Simulation summary

- Co1 Ge2 Si2 Ta1 in R3m: r2SCAN meta-GGA average volume per atom 15 Å³ per atom
- HfMoSe3Te in P3m1: optB88-vdW average volume per atom 25 Å³ per atom
- C1 Ge4 Si4 Sn1 in R3m: DFT-LDA average volume per atom 20 Å³ per atom
- Mo1 N6 W5 in Imm2, biaxial ε_∥ = +4.5%, (001) plane: DFT (PBEsol) average volume per atom 11 Å³ per atom
- Ca2 O6 Pb1 Sn1 in P4/mmm: DFT (PBEsol) average volume per atom 14 Å³ per atom
- ordered AlAs0.5P0.5 in P-4m2, under uniaxial strain of +1.5% in the [001] direction: PET-OMAD-S (machine-learned potential) average volume per atom 22 Å³ per atom
- Ag1 Cu3 O2 in R-3m: MACE-MPA-0 (machine-learned potential) average volume per atom 15 Å³ per atom
- rocksalt ScAs in Fm-3m: SevenNet-l3i5 (machine-learned potential) average volume per atom 21 Å³ per atom; vs experiment: volume = 20.39 Å³/atom (diffraction)
- Ga5 In2 P7 in R3m, under uniaxial strain of +4.5% in the [1-100] direction: DFT (PBEsol) average volume per atom 22 Å³ per atom
- TiOsP in P-62m, -2% biaxial strain in the (10-10) plane: DFT (PBEsol) average volume per atom 13 Å³ per atom
- Ag2 S1 in Cmcm, biaxial ε_∥ = -1%, (001) plane: r2SCAN meta-GGA average volume per atom 20 Å³ per atom; vs experiment: unstrained Ag2 S1 (P21/c): volume = 17.97 Å³/atom (diffraction)
- Fe2 Ni5 Pt1 in Pmmm, biaxial ε_∥ = -1.2%, (100) plane: DFT (PBEsol) average volume per atom 11 Å³ per atom